Crystal & Space group & System & Method & Remark & Result & expt. \\
\hline
ordered Cd$_{0.25}$Zn$_{0.75}$O & Pmm2, No. 25 & - & hybrid DFT (HSE06) & - & calculated width of the largest electronic gap close to E$_F$ 1.831 eV; calculated E$_{gap}$ (HOMO-LUMO) 1.831 eV & Cd0.25Zn0.75O (alloy, P63mc): band gap = 2.46 eV (film, near-band-edge luminescence) \\
Ag$_2$SnS$_2$Te (100) surface & Cmc2$_1$, No. 36 & thickness t = 6.1 Å & HISS & - & calculated VBM–CBM gap 2.65 eV & - \\
MnPd10 & C2/m & - & GAM & - & net spin moment 0.65 μB per atom & - \\
NbNi & P4/nmm, No. 129 & - & DFT (LDA) & - & calculated VBM–CBM gap 0.00 eV & - \\
AgPb$_2$ClBr$_4$ & C2/m, No. 12 & - & DFT-PBEsol & - & frequency of the lowest Γ-point optical mode (negative values denote imaginary frequencies) 31.06 cm⁻¹ & - \\
gallium arsenide & P4$_2$/mnm, No. 136 & point defect Sn$_{As}$, 1 out of 16 & DFT (r2SCAN) & - & substitutional energy 1.86 eV & - \\
FrRb$_2$Br$_3$ (10$\bar{1}$0) surface & P$\bar{3}$m1, No. 164 & thickness t = 12.8 Å & SG4 & doubtful: it includes the strain energy of another functional's geometry & specific surface energy 0.24 J m-2 & - \\
LiBaBi & P4/nmm, No. 129 & neutral point defect V$_{Bi}$, 24-atom host supercell & GAM & doubtful: the moment doesn't fit the electron count, so bands are partly filled on this k-mesh & total spin magnetic moment of the cell 0.778 Bohr magnetons; largest atomic spin magnetic moment 0.030 Bohr magnetons & - \\